Simulation summary

| formula | space group | case | functional | result | experiment |
|---|---|---|---|---|---|
| ordered Ti3RuZn1.5Cd0.5 | I4mm, tetragonal | - | MACE-MPA-0 (machine-learned potential) | bulk elastic modulus 129 GPa | - |
| Fr1 I4 Rb3 | Cmmm, orthorhombic | - | GGA-PBEsol | formation energy -1.64 eV/atom | - |
| A15 Nb3Au | - | under biaxial strain of +1% in the (110) plane, other dimensions fixed | r²SCAN | DOS within ~0.2 eV of EF 1.438 states/eV per atom; E(ε) − E(0) 4.719 meV per atom; mean biaxial stress (tension positive) 4.038 GPa | - |
| Hf2 Ir1 O8 V1 | Cmm2, orthorhombic | - | GGA-PBEsol | wavenumber of the lowest-lying optical phonon at the Brillouin zone centre (negative if imaginary) 75.19 1/cm | - |
| P1 Si2 Zr6 | P-62m, hexagonal | - | r²SCAN | formation energy -0.94 eV/atom | - |
| CsICl2 | R-3m | - | PET-MAD-S 1.6 (machine-learned potential) | average volume per atom 36.1 Å^3/atom | volume = 35.27 Å³/atom (diffraction) |
| Ta2O5 (ditantalum pentoxide) | Pmmn, orthorhombic | -2% isotropic strain within the (001) plane | HSE06+BSE | exciton binding energy (lowest direct state) 0.832 eV; refractive index at λ = 589 nm from the Bethe–Salpeter equation 2.170 | unstrained Ta2O5 (phase not stated): refractive index = 2.27 (at 488 nm) |
| Rh2 Ti1 | Cmmm, orthorhombic | +1% isotropic strain within the (001) plane | BLYP | DOS within ~0.2 eV of EF 0.761 states/eV per atom; E(ε) − E(0) 2.392 meV per atom; mean biaxial stress (tension positive) 2.360 GPa | - |